DFT results

| Compound | Space group | System | Theory | Remark | Result | experiment |
|---|---|---|---|---|---|---|
| BiAlO$_3$ | R3m, #160 | (0001) biaxial strain, ε = +1.2% | r2SCAN | doubtful | shortest distance from Bi to its first shell of neighbours 2.249 Å; longest distance from Bi to its first shell of neighbours 2.249 Å | - |
| WTiV$_2$O$_8$ | Pm, #6 | - | PBE | - | density of states within about 0.4 eV of the Fermi level 0.388 states/eV per atom; spin polarisation near the Fermi level 69.29 %; largest spin moment on one atom 1.546 μB | - |
| InGa$_2$P$_3$ | I$\bar{4}$m2, #119 | - | rev-vdW-DF2 | - | hole mass (harmonic mean over directions) 0.150 m_e | - |
| TiMoTe4 | - | sheet | rev-vdW-DF2 | - | formation energy -0.24 eV per atom | - |
| YLuF$_6$ | P2/m, #10 | - | SevenNet-l3i5 (machine-learned potential) | - | formation energy -4.14 eV per atom | - |
| RuSi$_2$ | Fm$\bar{3}$m, #225 | - | PBE | - | volume 15.4 Å³ per atom | - |
| BeAu | Pm$\bar{3}$m, #221 | - | r2SCAN | - | density of states within about 0.2 eV of the Fermi level 0.223 states/eV per atom; mean Fermi velocity 13.63 10⁵ m/s | - |
| YScInN3 | C2/m | - | PBEsol | - | electron effective mass 0.38 electron masses | - |
| AgCu7O4 | R-3m | -3% uniaxial strain along [1-100] | PBE | - | volume 14.0 Å³ per atom | - |
| BiGeSbTe4 | R-3m, #166 | at 2 GPa | LDA | - | volume 29.2 Å³ per atom | - |
| HgBe$_4$Te$_5$ | I$\bar{4}$, #82 | - | r2SCAN | - | volume 24.8 Å³ per atom | - |
| Ni4SiGe3 | Pm | - | PBE | - | density of states within about 0.2 eV of the Fermi level 0.267 states/eV per atom | - |
| CaCdBr$_4$ | P2/m, #10 | +3% strain along [001], no Poisson relaxation | PBE+D3(BJ) | - | energy relative to the unstrained cell 3.220 meV/atom; uniaxial stress, positive in tension 1.105 GPa | - |
| GaAlN2 | Cm | Cm order with 44% unlike pairs | r2SCAN | - | calculated band gap 3.35 eV | - |
| ZnSnO$_3$ | R32, #155 | - | rigid-ion Morse (force field) | - | elastic constant C44 74.48 GPa; Poisson's ratio (Hill average) 0.296; longitudinal speed of sound in a polycrystal 6.139 km/s; transverse speed of sound in a polycrystal 3.305 km/s; elastic Debye temperature 491.9 K | - |
| CoMnO$_2$ | R$\bar{3}$m, #166 | - | PBE | - | magnetic moment 0.50 μB per atom | - |
| ilmenite-type NaNbO$_3$ | R$\bar{3}$, #148 | - | PBE | doubtful | electron effective mass 2.26 electron masses | - |
| HfV$_3$C$_4$ | C2/m, #12 | - | revPBE | doubtful: it includes the strain energy of another functional's geometry | formation energy -0.50 eV per atom | - |
| Sr$_2$TiSnO$_6$ | P4/mmm, #123 | - | CHGNet 0.3.0 (machine-learned potential) | - | volume 13.1 Å³ per atom | - |
| InSb | P6$_3$mc, #186 | keeping the GaSb lattice | WC | without LO-TO splitting | highest zone-center phonon 230 cm⁻¹ | unstrained InSb (F-43m): highest zone-centre phonon = 184.8 cm⁻¹ |
| KTaO3 | Pm-3m | +1.6% biaxial strain in the (001) plane, other dimensions held | PBEsol | without LO-TO splitting | highest zone-center phonon 517 cm⁻¹ | unstrained KTaO3 (Pm-3m): highest zone-centre phonon = 543 cm⁻¹ (powder, 300 K, infrared reflectivity) |
| SrCaHf2O6 | Fm-3m | - | PBEsol | - | calculated smallest direct gap 3.720 eV | - |
| CoCu$_3$ | Cmmm, #65 | +2% strain applied along the [100] axis | MEAM (force field) | - | volume 11.8 Å³ per atom | - |
| orthorhombic Fe2Mo2NbSc | Imm2, #44 | - | SevenNet-l3i5 (machine-learned potential) | - | shear modulus (Hill average) 38.54 GPa; Young's modulus (Hill average) 107.9 GPa | - |